First-principles data

When a (100)-oriented Al3P2As surface in Imm2, No. 44 (5.8 Å thick) is calculated with DFT-LDA, the electron affinity (EA) is 5.4 eV.
When MoRe in R-3m, No. 166 is calculated with PET-OMat-S (machine-learned potential), the formation energy per atom is 0.2 eV per atom.
We ran r²SCAN+rVV10 on a sheet of Sb2Se2Te in R-3m (1 layer) and found that its IP is 5.6 eV.
We ran MEAM (force field) on a (100)-oriented C11b Ti2Pd surface (7.7 Å thick) and found that its surface energy per unit area is 2.9 J/m^2.
We ran DFT-LDA on a (11-20)-oriented AlB2-type HfB2 surface in P6/mmm, No. 191 (10.9 Å thick) and found that its DOS within ~0.2 eV of E_F is 0.432 states/eV per atom.
We ran DFT (PBEsol) on a (100)-oriented ordered In0.8Ga0.2P surface in Imm2, No. 44 (6.1 Å thick) and found that its surface energy per unit area is 0.8 J/m^2.
When a (110)-oriented beta-Y2Si2O7 surface (16.3 Å thick) is calculated with DFT (PBEsol), the electron affinity (EA) is 2.1 eV.
We ran vdW-DF-cx on a (11-20)-oriented Ga3P2As surface in P3m1, No. 156 (3.9 Å thick) and found that its electron affinity (EA) is 3.5 eV.
When ordered Ge0.25Si0.75C in Cm, No. 8 is calculated with DFT (PBE), the cell volume per atom is 11 A^3/atom.
When CsCl-type CsH is calculated with DFT (PBEsol), the calculated smallest direct gap is 2.556 eV. In experiments on CsH (Fm-3m), the band gap is 4.4 eV (at zero pressure).
When the (110) surface of YScInN3 in I4mm (4.7 Å film) is calculated with DFT (PBE), the electron affinity (EA) is 3.1 eV.
When PtNiSi2 in Pmn2_1, No. 31 is calculated with DFT (PBEsol), the cell length a is 3.497 Å, the b is 5.341 Å, the c-axis length is 5.759 Å, the mass density is 9.570 g/cc, the average nearest-neighbor distance is 2.345 Å and the shortest interatomic distance is 2.342 Å.
We ran HSE06@PBE on a (010)-oriented InGaAlAs3 surface in Imm2, No. 44 (10.4 Å thick) and found that its calculated smallest direct gap is 1.553 eV.
We ran PBE+D3(BJ) on a 2D sheet of tetradymite-type Bi2Se2Te (1 monolayer) and found that its IP is 5.9 eV.
We ran PBE+D3(BJ) on a (11-20)-oriented ordered Cd0.5Zn0.5Se0.5Te0.5 surface in P3m1, No. 156 (8.7 Å thick) (remark: doubtful: it includes the strain energy of another functional's geometry) and found that its surface energy per unit area is 0.4 J/m^2.
When a (10-10)-oriented NiAs-type PdSb surface (10.5 Å thick) is calculated with revPBE (remark: doubtful: it includes the strain energy of another functional's geometry), the surface energy per unit area is 0.7 J/m^2.
We ran DFT (PBE) on NbVO5 in Pmn2_1, No. 31 and found that its cell volume per atom is 14 A^3/atom.
We ran r²SCAN+D3(BJ) on a 2D sheet of Sb2STe2 in R3m, No. 160 (layer count 2) and found that its calculated E_gap is 0.4 eV.
We ran HSE06@PBE on a (100)-oriented BaLi2GeS4 surface in I-42m, No. 121 (16.7 Å thick) and found that its calculated smallest direct gap is 3.232 eV. Experimentally, bulk BaLi2GeS4 (tetragonal, I-42m) has a band gap of 3.66 eV.
We ran DFT (PBEsol) on a (11-20)-oriented AlB2-type CrB2 surface (7.4 Å thick) and found that its DOS within ~0.2 eV of E_F is 0.607 states/eV per atom, its electron spin polarization in an energy window around E_F is -9.41 % and its largest local spin magnetic moment μ_spin is 0.625 μ_B.
When HfNbAlC in P-3m1, No. 164 is calculated with PET-OMAD-S (machine-learned potential), the stiffness matrix element C44 is 109.2 GPa and the ν (Hill average) is 0.226.
We ran DFT (PBE) on Se substituting for Br in CsK3Br4 in Im-3m (25% Se) and found that its cell length a is 8.274 Å, its avg. dopant–NN distance (8 neighbors) is 3.583 Å and its lattice volume change on a per-atom basis is -0.641 %.
We ran revPBE+D3(BJ) on SrAg2As2 in P4/nmm, No. 129 and found that its DOS within ~0.2 eV of E_F is 0.280 states/eV per atom.
We ran PET-MAD-S 1.6 (machine-learned potential) on the (010) surface of GaAlSb2 in Cm (11.0 Å film) and found that its surface energy per unit area is 0.6 J/m^2.
When a 2D sheet of CdCl2 in R-3m, No. 166 (layer count 3) is calculated with PBEsol+D3, the IP is 7.7 eV.
When ordered Hf0.75Zr0.25 in Imm2, No. 44 is calculated with PET-OMAD-S (machine-learned potential), the bulk modulus K is 95 GPa.
When a 2D sheet of ordered W0.5Mo0.5O3 in Pm, No. 6 (layer count 2) is calculated with LAK (remark: doubtful), the electron affinity (EA) is 7.0 eV.
We ran DFT (PBE) on RbCuHfN2 in P-4m2, No. 115 and found that its cell length a is 3.788 Å, its c-axis length is 6.608 Å, its mass density is 6.228 g/cc, its average nearest-neighbor distance is 2.306 Å and its average nearest-neighbor distance around Rb (CN = 6) is 3.098 Å.
We ran rev-vdW-DF2 on ordered In0.5Ga0.5S in R3m, No. 160 and found that its calculated smallest direct gap is 0.733 eV.
We ran HSE06@PBE on a (010)-oriented ordered In0.4Ga0.2Al0.4As surface in Cm, No. 8 (4.1 Å thick) and found that its calculated smallest direct gap is 2.481 eV.
When a (100)-oriented marcasite-type RuSb2 surface in Pnnm, No. 58 (12.0 Å thick) is calculated with HSEsol (remark: doubtful: the step to a band edge, which was taken from another method's bands, may not hold here), the calculated E_gap is 0.0 eV. Measurements on bulk RuSb2 (Pnnm) find a band gap of 0.33 eV (electrical transport).
We ran DFT (PBEsol) on a (111)-oriented cuprite Cu2O surface (7.3 Å thick) and found that its IP is 4.9 eV. In the lab, it shows an ionisation energy of 5.78 eV ((111) face, 90 K, 6 eV laser photoemission).